[evGW0@r2SCAN] ordered W₀.₂₅Mo₀.₇₅S₁.₅Te₀.₅ (Pm), neutral vacant Te site (Va_{Te}) (next to 3 Mo), supercell of 24 atoms: theoretical max. energy gap near E_F = 0.589 eV, theoretical E_gap (HOMO-LUMO) = 0.589 eV
[RS-DDH] Nb2MoO8 (P1), Sn substituting for Nb (site 2 of 2), 1 in 6: theoretical max. energy gap near E_F = 2.668 eV, theoretical E_gap (HOMO-LUMO) = 0.000 eV
[SCAN+rVV10] HHgOF (P2₁2₁2₁), substitutional Sb on the Hg site (Sb_{Hg}), 1 of 8 replaced: theoretical max. energy gap near E_F = 1.596 eV, theoretical E_gap (HOMO-LUMO) = 0.000 eV
[HSE] AlB₂PAs₂ (Imm2), neutral vacant As site (Va_{As}), supercell of 30 atoms: theoretical max. energy gap near E_F = 0.736 eV, theoretical E_gap (HOMO-LUMO) = 0.000 eV, net spin magnetic moment per cell = 1 μB, maximum atom-resolved spin moment = 0.205 μB
[HSE] Cs₃RhF₆ (R3̄), neutral vacant F site (Va_{F}), supercell of 30 atoms: theoretical max. energy gap near E_F = 3.328 eV, theoretical E_gap (HOMO-LUMO) = 3.328 eV, net spin magnetic moment per cell = 1 μB, maximum atom-resolved spin moment = 0.782 μB
[GGA-PBEsol] HgZn5Se6 (R3), neutral Zn interstitial, 24-atom cell: theoretical max. energy gap near E_F = 0.468 eV, theoretical E_gap (HOMO-LUMO) = 0.468 eV
[HSE] Pb₃SnS₄ (P1̄): theoretical max. energy gap near E_F = 0.518 eV, theoretical E_gap (HOMO-LUMO) = 0.518 eV
[MS1] wurtzite ZnS (P63mc), Ir substituting for Zn, 1 in 18: theoretical max. energy gap near E_F = 0.850 eV, theoretical E_gap (HOMO-LUMO) = 0.850 eV [experimental value: undoped ZnS (2H, P63mc): band gap 3.91 eV (2 K, gap at Gamma)]
[evGW0@r2SCAN] RbKMg2H6 (P4/mmm), neutral H vacancy (site 2 of 3), 40-atom cell: theoretical max. energy gap near E_F = 2.390 eV, theoretical E_gap (HOMO-LUMO) = 2.212 eV
[HSE] Al₇P₄Sb₃ (R3), substitutional S on the Sb site (S_{Sb}), 1 of 12 replaced: theoretical max. energy gap near E_F = 1.751 eV, theoretical E_gap (HOMO-LUMO) = 0.000 eV
[HSE06+D3(BJ)] ordered W₀.₇₅Mo₀.₂₅S₂ (P6̄m2), neutral W-on-Mo antisite (W_{Mo}), supercell of 48 atoms: theoretical max. energy gap near E_F = 1.357 eV, theoretical E_gap (HOMO-LUMO) = 1.357 eV [experimental value: W0.75Mo0.25S2 (alloy, P63/mmc): band gap 2.27 eV (1 layer, 300 K, scanning tunnelling spectroscopy)]
[HSE] In₂S₃ (R3̄c), substitutional Ni on the In site (Ni_{In}), 1 of 12 replaced: theoretical max. energy gap near E_F = 1.115 eV, theoretical E_gap (HOMO-LUMO) = 0.000 eV, net spin magnetic moment per cell = 1 μB, maximum atom-resolved spin moment = 1.289 μB [experimental value: undoped In2S3 (I41/amd): band gap 2.12 eV (powder, optical characterisation)]
[r²SCAN] MgZnSeTe (R3m), As substituting for Se, 1 in 7: theoretical max. energy gap near E_F = 2.215 eV, theoretical E_gap (HOMO-LUMO) = 0.000 eV
[GGA-PBEsol] juangodoyite Na₂CuC₂O₆ (P2₁/c), substitutional Ag on the Na site (Ag_{Na}), 1 of 8 replaced: theoretical max. energy gap near E_F = 2.239 eV, theoretical E_gap (HOMO-LUMO) = 0.646 eV
[SOGGA11-X] LiNbO3-type ZnTiO₃, substitutional W on the Ti site (W_{Ti}), 1 of 8 replaced: theoretical max. energy gap near E_F = 3.317 eV, net spin magnetic moment per cell = 2 μB, maximum atom-resolved spin moment = 1.494 μB [experimental value: undoped ZnTiO3 (R-3): band gap 3.1 eV]
[HISS] Tl₂SiSe₃ (P1̄), neutral vacant Se site (Va_{Se}) (site 2 of 3), supercell of 36 atoms: theoretical max. energy gap near E_F = 2.273 eV, theoretical E_gap (HOMO-LUMO) = 2.273 eV [experimental value: undoped Tl2SiSe3 (phase not stated): band gap 2.1 eV]
[AM05] hexagonal Hg₂NBr, substitutional Cl on the Br site (Cl_{Br}) (11-fold site), 1 of 8 replaced: theoretical max. energy gap near E_F = 0.983 eV, theoretical E_gap (HOMO-LUMO) = 0.983 eV
[HSE] Na₂Li₂HfO₄ (C2/m), neutral vacant Na site (Va_{Na}), supercell of 27 atoms: theoretical max. energy gap near E_F = 4.143 eV, theoretical E_gap (HOMO-LUMO) = 0.618 eV, net spin magnetic moment per cell = 1 μB, maximum atom-resolved spin moment = 0.361 μB
[HSE03] Na₂MnP₂O₇ (P1̄), substitutional Ag on the Na site (Ag_{Na}) (5-fold site), 1 of 8 replaced: theoretical max. energy gap near E_F = 4.299 eV, theoretical E_gap (HOMO-LUMO) = 4.299 eV, net spin magnetic moment per cell = 20 μB, maximum atom-resolved spin moment = 4.472 μB
[mTASK] hexagonal perovskite BaNiO₃: theoretical max. energy gap near E_F = 2.059 eV, theoretical E_gap (HOMO-LUMO) = 2.059 eV
[HSE] YSc5InN7 (Cm), C substituting for N (site 3 of 7), 1 in 28 (remark: doubtful: a missing or small moment may come from starting with too little spin, or none): theoretical max. energy gap near E_F = 1.277 eV, theoretical E_gap (HOMO-LUMO) = 0.000 eV, net spin magnetic moment per cell = 0.000 μB, maximum atom-resolved spin moment = 0.000 μB
[HSE] BaB₂GeO₆ (R3̄): theoretical max. energy gap near E_F = 6.138 eV, theoretical E_gap (HOMO-LUMO) = 6.138 eV
[DD-RSH-CAM+SOC] Ga4AlPSb4 (Imm2), neutral Sb-on-Ga antisite (site 4 of 4), 30-atom cell: theoretical max. energy gap near E_F = 0.498 eV, theoretical E_gap (HOMO-LUMO) = 0.498 eV
[r²SCAN] RbKS (Pnma), substitutional Cs on the Rb site (Cs_{Rb}), 1 of 8 replaced: theoretical max. energy gap near E_F = 2.868 eV, theoretical E_gap (HOMO-LUMO) = 2.868 eV
[HSE] CuBiO₂ (P1̄): theoretical max. energy gap near E_F = 2.072 eV, theoretical E_gap (HOMO-LUMO) = 2.072 eV
[GW (G0W0 from r2SCAN)] Ga₄Al₂N₅P (R3), neutral vacant N site (Va_{N}) (site 1 of 3), supercell of 24 atoms (remark: doubtful): theoretical max. energy gap near E_F = 1.161 eV
[HSE12] ordered In₀.₈Ga₀.₂N (R3m): theoretical max. energy gap near E_F = 1.049 eV, theoretical E_gap (HOMO-LUMO) = 1.049 eV [experimental value: In0.8Ga0.2N (alloy, P63mc): band gap 0.98 eV (film, 10 K, photoluminescence)]
[HSE] Bi₄Ta₂O₁₁ (P1̄), substitutional Ru on the Ta site (Ru_{Ta}) (site 2 of 2), 1 of 4 replaced: theoretical max. energy gap near E_F = 2.099 eV, theoretical E_gap (HOMO-LUMO) = 2.099 eV, net spin magnetic moment per cell = 3 μB
[LDA] SbSeO, substitutional Pb on the Sb site (Pb_{Sb}) in a sheet, 1 of 10 replaced: theoretical max. energy gap near E_F = 0.938 eV, theoretical E_gap (HOMO-LUMO) = 0.000 eV
[HSE] stannite Cu₂ZnSnSe₄, substitutional Li on the Cu site (Li_{Cu}), 1 of 10 replaced: theoretical max. energy gap near E_F = 0.791 eV, theoretical E_gap (HOMO-LUMO) = 0.791 eV [experimental value: undoped Cu2ZnSnSe4 (tetragonal (kesterite or stannite), I-4): band gap 0.95 eV (300 K, spectroscopic ellipsometry)]
[HSE] Ga₅AlN₆ (Pmm2), neutral interstitial O atom (Oᵢ), supercell of 48 atoms: theoretical max. energy gap near E_F = 3.271 eV, theoretical E_gap (HOMO-LUMO) = 3.271 eV
[B1WC] antiperovskite Rb₃AuO, neutral interstitial H atom (Hᵢ), supercell of 40 atoms (remark: doubtful): theoretical max. energy gap near E_F = 0.406 eV, theoretical E_gap (HOMO-LUMO) = 0.406 eV, net spin magnetic moment per cell = 0.999 μB